Q: What does r²SCAN+rVV10 give for Gd3NTe3 (space group Cmce)?
A: The volume is 27.5 Å³ per atom.

Task: estimate the r²SCANh result for orthorhombic Cs2Sb2Si (space group Ibam).
Answer: volume 43.4 Å³ per atom

Q: What does HSE06+D3 give for rhombohedral BSe (space group R3m)?
A: The volume is 15.4 Å³ per atom.

Task: estimate the r2SCAN result for tetragonal As4NiZn5 (space group P-42m).
Answer: volume 19.1 Å³ per atom

Task: estimate the r2SCAN result for Li2W2O7 (space group P-1).
Answer: volume 12.4 Å³ per atom
Measurements on it find a volume of 12.26 Å³/atom (diffraction).

Task: estimate the PBEsol result for cubic Al3Yb (space group Pm-3m).
Answer: volume 18.2 Å³ per atom

Q: What does r²SCAN+rVV10 give for orthorhombic Nb5S12Sn (space group Pmma)?
A: The volume is 20.1 Å³ per atom.

Q: What does r2SCAN give for triclinic Cl9Cu2H4Li2Mg2P (space group P1)?
A: The volume is 18.7 Å³ per atom.

Task: estimate the r2SCAN result for Fe3Ge (space group Fm-3m).
Answer: volume 11.9 Å³ per atom
In the lab, Fe3Ge (P63/mmc) shows a volume of 12.21 Å³/atom (diffraction).

Q: What does r²SCAN+rVV10 give for Ba3InAs3 (space group Pnma)?
A: The volume is 33.3 Å³ per atom.
As measured, it has a volume of 32.86 Å³/atom (diffraction).

Q: What does r²SCAN+rVV10 give for trigonal As8Bi14S12SnTc (space group P3m1)?
A: The volume is 25.9 Å³ per atom.

Q: What does r²SCAN+D4 give for ScGeH3CO3 (space group R-3)?
A: The volume is 13.0 Å³ per atom.

Task: estimate the r²SCAN+rVV10 result for tetragonal O4TiZr (space group I-4m2).
Answer: volume 12.8 Å³ per atom

Task: estimate the HSEsol result for monoclinic Cl2HgMgS4Sc2 (space group C2/m).
Answer: volume 25.5 Å³ per atom

Q: What does optB86b-vdW give for monoclinic MoS35TaW17 (space group Cm)?
A: The volume is 17.9 Å³ per atom.

Task: estimate the r2SCAN result for trigonal LiNi5Sn3 (space group P3m1).
Answer: volume 14.0 Å³ per atom